First-principles data

We ran GGA-PBEsol on AgInTi₆ in Pm-3, no. 200 (at 1.5 GPa) (remark: doubtful: the average over energy may be far from the value at the Fermi level itself, and can even change the other way) and found that its DOS within ~0.2 eV of EF is 1.023 states/eV per atom.
When K₂Te₅ in C2/m, no. 12 is calculated with r²SCAN, the B0 is 17 GPa.
We ran TM on MgPdPt₄Sb in P4/mmm, no. 123 and found that its cell volume per atom is 16.6 Å³/atom.
We ran GGA-PBEsol on Pb2HfTiO6 in P4/mmm and found that its cell volume per atom is 13.0 Å³/atom.
When C₄H₁₄F₂CoN₂O₆ in P2₁/c, no. 14 is calculated with GGA-PBEsol, the cell volume per atom is 8.2 Å³/atom.
We ran GGA-PBEsol on Al₂CuLiS₂Se₂ in C2, no. 5 and found that its E_form is -0.93 eV atom⁻¹.
When Ge₉Pb in I-4m2, no. 119 (-0.5% equibiaxial strain in (100)) is calculated with DFT-LDA, the DOS within ~0.2 eV of EF is 0.076 states/eV per atom.
We ran mBEEF on IrO₄W in I4₁md, no. 109 and found that its DOS within ~0.4 eV of EF is 0.479 states/eV per atom.
When N₃Nb₂Ta in I4/mmm, no. 139 (keeping the Nb₂VN₃ lattice) is calculated with GGA-PBEsol, the nearest-neighbor distance averaged over all atoms is 2.122 Å and the mean Ta-site bond distance (CN = 6) is 2.138 Å.
We ran HSE03 on alpha-B (under uniaxial strain of +1.6% in the [11-20] direction, other dimensions fixed) (remark: doubtful) and found that its electron band mass is 0.64 m_0. When unstrained B (β-rhombohedral, R-3m) is measured, the electron mass is 4.5 m_e.
When vacancy-ordered double perovskite Cl₆Cs₂Pt in Fm-3m, no. 225 (+0.8% uniaxial deformation along [110]) is calculated with WC, the energy relative to the unstrained structure is 0.122 meV atom⁻¹ and the uniaxial stress (+ tensile, − compressive) is 0.160 GPa.
We ran HSE on HgN₂ in C2/m, no. 12 (at 2 GPa) and found that its theoretical E_gap is 0.00 eV.
When monoclinic AlNbO₄ in C2/m, no. 12 (strained +1.5% in shear between [100] and [010]) is calculated with HSE (remark: doubtful), the electron band mass is 1.28 m_0.
We ran LDA+U on cubic BaFeO₃ in Pm-3m, no. 221 and found that its magnetic moment is 0.83 μB per atom. As measured, it has a saturation moment per atom of 0.7 μB (cubic perovskite, powder, in a saturating field, magnetisation).
When B₂MgMn₂ in I4/mmm, no. 139 is calculated with HSE (remark: doubtful: it relaxed to a cell whose proportions differ from the given one's by over 8%), the magnetic moment is 1.48 μB per atom.
We ran PET-MAD-S 1.6 (machine-learned potential) on P₂RaZn₂ in P-3m1, no. 164 and found that its B0 is 57 GPa.
When S₈Sn₂WZr in C2/m, no. 12 is calculated with r²SCAN, the DOS within ~0.4 eV of EF is 0.355 states/eV per atom.
When Ag₄Cu₁₀NiPt in Pm, no. 6 (+3% uniaxial deformation along [001]) is calculated with GGA-PBEsol, the cell volume per atom is 13.2 Å³/atom.
When F₆InIr in R-3, no. 148 is calculated with PET-MAD-S 1.6 (machine-learned potential), the cell volume per atom is 13.1 Å³/atom.
We ran r²SCAN on Au2Cu3NiBi2 in Amm2 and found that its DOS within ~0.2 eV of EF is 0.401 states/eV per atom.
We ran DFT-LDA on MgPb₃S₄ in C2/m, no. 12 (+2% (001) biaxial strain, out-of-plane dimension fixed) and found that its theoretical E_gap is 0.88 eV.
When Pt6Ag2Zn in Fmmm (+3.6% biaxial strain in the (001) plane, other dimensions held) is calculated with r²SCAN, the DOS within ~0.2 eV of EF is 0.925 states/eV per atom, the energy relative to the unstrained structure is 50.47 meV atom⁻¹ and the mean in-plane stress (negative in compression) is 13.06 GPa.
We ran HSE on BeHg₃S₄ in P-43m, no. 215 and found that its B0 is 68 GPa.
When As₃B₇Bi₄ in R3m, no. 160 is calculated with GGA-PBEsol, the cell volume per atom is 17.3 Å³/atom.
We ran CHGNet 0.3.0 (machine-learned potential) on spinel CdAl2O4 in Fd-3m (at 4 GPa) and found that its polycrystalline longitudinal elastic wave velocity vl is 7.141 km s⁻¹, its speed of sound (shear waves, polycrystal) is 3.023 km s⁻¹ and its Debye temperature derived from elastic moduli is 463.2 K.
We ran PET-MAD-S 1.6 (machine-learned potential) on CuIrTi₆ in I4/mmm, no. 139 and found that its E_form is -0.32 eV atom⁻¹.
When AsCdGdO in P4/nmm, no. 129 (keeping the GdZnAsO lattice) is calculated with GGA-PBEsol, the nearest-neighbor distance averaged over all atoms is 2.481 Å and the mean Cd-site bond distance (CN = 8) is 2.744 Å.
When FeGe₂Mn in P4/mmm, no. 123 is calculated with WC (remark: doubtful: it includes the strain energy of another functional's geometry), the E_form is -0.03 eV atom⁻¹.
We ran BEEF-vdW on C₁₀H₅ClSe₃ in P-1, no. 2 (remark: doubtful: it includes the strain energy of another functional's geometry) and found that its E_form is 0.14 eV atom⁻¹.
When RaBi2O6 in P-31m is calculated with GGA-PBEsol, the E_form is -1.44 eV atom⁻¹.
We ran rev-vdW-DF2 on Zn3SiSe2F6 in P-3m1 and found that its theoretical direct gap Eg,dir is 2.842 eV.
When O₆TeW in P4/mmm, no. 123 is calculated with PET-OMAD-S (machine-learned potential), the B0 is 167 GPa.